Computed values

At the DFT (PBEsol) level, SrMn$_{2}$BiO$_{6}$ (space group I4mm, No. 107) shows a calculated electronic band gap of 0.0 eV.
At the r2SCAN meta-GGA level, CaVAsO$_{6}$ (space group Cm, No. 8) (-1% (001) biaxial strain) shows a cell parameter a of 10.25 Å, a b-axis lattice constant of 3.672 Å, a lattice parameter c of 6.945 Å, a ρ$_{calc}$ of 3.425 g cm⁻³, an average distance from each atom to its closest neighbor of 1.765 Å and a shortest O–neighbor distance in the first coordination shell of 1.624 Å.
According to DFT (PBEsol), ordered Cd$_{0.5}$Zn$_{0.5}$SnO$_{3}$ (space group R3, No. 146) (+0.75% uniaxial strain parallel to [0001]) has an effective mass of electrons of 0.18 m_e.
At the DFT-LDA level, rock salt RbI shows an atomic volume of 45 Å^3/atom. In the lab, it shows a volume of 49.47 Å³/atom (diffraction).
According to HSE06 hybrid DFT, alpha-quartz GeO$_{2}$ (space group P3$_{2}$21, No. 154) has a calculated minimum direct energy gap of 5.351 eV. As measured, it has a band gap of 6.6 eV (hexagonal, quartz type).
According to DFT (PBE), Sr$_{2}$HfSnO$_{6}$ (space group I4/m, No. 87) has a static k value of 26.
According to PET-OMAD-S (machine-learned potential), Cd$_{2}$ZnS$_{2}$Se (space group I$\bar{4}$m2, No. 119) has an atomic volume of 24 Å^3/atom.
According to PET-OMAD-S (machine-learned potential), Si5Ge3 (space group P-43m) has an atomic volume of 21 Å^3/atom.
According to DFT (PBEsol), HfNb$_{2}$CN$_{2}$ (space group P$\bar{3}$m1, No. 164) has an average DOS within approximately ±0.2 eV of the Fermi level of 0.360 states/eV per atom, a Drude ħω_p (rms average over x, y and z) of 7.237 eV, an in-plane Drude plasma frequency of 7.417 eV, a Drude plasma energy ħω_p along the c axis of 6.865 eV, a directionally averaged resistivity–mean free path product of 7.563 10⁻¹⁶ Ω m² and a product of resistivity and electron mean free path in the ab plane of 7.232 10⁻¹⁶ Ω m².
According to DFT-LDA, CuPt-type In$_{0.5}$Al$_{0.5}$P has an atomic volume of 22 Å^3/atom.
According to HSE06@PBE, ordered Sn$_{0.5}$Ge$_{0.5}$C (space group Cm, No. 8) (+1% (001) biaxial strain) has a calculated minimum direct energy gap of 2.660 eV.
At the WC level, Li$_{4}$NCl (space group R$\bar{3}$m, No. 166) (-2% (0001) biaxial strain) (remark: doubtful) shows a reciprocal of the direction-averaged inverse hole effective mass of 0.968 m_e.
According to PBE+D3(BJ), NbMo$_{2}$WS$_{8}$ (space group P$\bar{6}$m2, No. 187) has a ρ$_{calc}$ of 5.696 g cm⁻³, an average distance from each atom to its closest neighbor of 2.417 Å, a cell parameter a of 3.187 Å, a lattice parameter c of 24.03 Å and a mean W-site bond distance (CN = 6) of 2.414 Å.
At the DFT (PBE) level, ZrPdSn (space group F$\bar{4}$3m, No. 216) ((111) biaxial strain, ε$_{∥}$ = +1.5%, ε$_{⊥}$ = 0) shows a ΔE vs. the undeformed cell of 8.169 meV per atom and an average in-plane stress (σ$_{xx}$ + σ$_{yy}$)/2 (tensile > 0) of 3.869 GPa.
At the DFT (PBEsol) level, ordered In$_{0.6}$Al$_{0.4}$As$_{0.8}$Sb$_{0.2}$ (space group Cm, No. 8) (remark: without LO-TO splitting) shows a highest Γ-point phonon frequency of 344 cm-1.
At the DFT (PBE) level, Al$_{3}$P$_{2}$As (space group P3m1, No. 156) shows a static k value of 11.
According to DFT-LDA, W2N (space group I41/amd) has a ΔH$_{f}$ of -0.4 eV per atom. Measurements on W2N (Fm-3m) find a formation enthalpy of -17.2 kcal/mol (298 K).
At the DFT (PBEsol) level, Ti$_{3}$NbSi$_{2}$Ge$_{2}$ (space group Pmmm, No. 47) shows an atomic volume of 15 Å^3/atom.
At the PBE+D3(BJ) level, HfSnSSe$_{3}$ (space group P3m1, No. 156) shows a lowest q = 0 optical phonon frequency ν$_{opt}$ (minus sign if imaginary) of 24.82 cm-1.
At the DFT (PBEsol) level, Ga$_{5}$Al$_{2}$SbAs$_{6}$ (space group R3m, No. 160) (at a pressure of 6 GPa) shows a ΔV/V of -7.389 %.
At the DFT (PBEsol) level, KLaTi$_{2}$O$_{6}$ (space group I$\bar{4}$2m, No. 121) shows a ΔH$_{f}$ of -3.1 eV per atom.
According to DFT (PBE), Li$_{2}$Mn$_{3}$SbO$_{8}$ (space group C2/m, No. 12) has a ΔH$_{f}$ of -1.7 eV per atom.
At the DFT (PBE) level, ZrRu2Nb2N5 (space group Imm2) (at 15 GPa) shows a cell parameter a of 3.218 Å, a b-axis lattice constant of 4.310 Å, a lattice parameter c of 14.63 Å, a ρ$_{calc}$ of 8.988 g cm⁻³, an average distance from each atom to its closest neighbor of 2.128 Å and a shortest N–neighbor distance in the first coordination shell of 2.093 Å.
According to PET-OMat-S+D3(BJ) (machine-learned potential), ordered GaSb$_{0.5}$As$_{0.5}$ (space group P3m1, No. 156) (ordered, space group P3m1, 50% unlike pairs) has an atomic volume of 26 Å^3/atom.
At the DFT (PBEsol) level, NiGe2 (space group Cmce) (+2% biaxial strain in the (001) plane, other dimensions held) (remark: doubtful) shows a ΔE vs. the undeformed cell of 10.09 meV per atom.
According to SevenNet-l3i5 (machine-learned potential), V$_{6}$AlP (space group Pm$\bar{3}$, No. 200) has a G$_{VRH}$ of 48.71 GPa, a VRH Young's modulus of 133.9 GPa, an elastic modulus C$_{11}$ of 229.4 GPa, an elastic modulus C$_{12}$ of 151.6 GPa, an elastic modulus C$_{44}$ of 56.63 GPa and an isotropic Poisson ratio (VRH) of 0.374.
At the r2SCAN meta-GGA level, Sc$_{2}$AlIn$_{3}$N$_{6}$ (space group C2/m, No. 12) (+3.38% shear deformation between [100] and [010]) shows a reciprocal of the direction-averaged inverse hole effective mass of 0.513 m_e, a ΔE vs. the undeformed cell of 5.723 meV per atom and a shearing stress of 4.688 GPa.
At the r2SCAN meta-GGA level, Rb$_{2}$NaYF$_{6}$ (space group Fm$\bar{3}$m, No. 225) (using the Cs$_{2}$NaYF$_{6}$ cell parameters) (remark: doubtful) shows a reciprocal of the direction-averaged inverse hole effective mass of 4.846 m_e.
According to DFT (PBEsol), ordered NaBr$_{0.75}$Cl$_{0.25}$ (space group Pm$\bar{3}$m, No. 221) (using the Ag$_{4}$Br$_{3}$Cl cell parameters) (remark: without LO-TO splitting) has a highest Γ-point phonon frequency of 216 cm-1.
According to SevenNet-l3i5 (machine-learned potential), ordered CsSnCl$_{1.5}$Br$_{1.5}$ (space group P4mm, No. 99) (-0.8% uniaxial strain parallel to [100]) has an atomic volume of 38 Å^3/atom.
According to WC, AgCuAl (space group I4mm) has a calculated electronic band gap of 0.0 eV.
According to DFT (PBEsol), TaWCrC (space group P$\bar{3}$m1, No. 164) (-2.4% uniaxial strain parallel to [0001]) has an average DOS within approximately ±0.2 eV of the Fermi level of 0.755 states/eV per atom.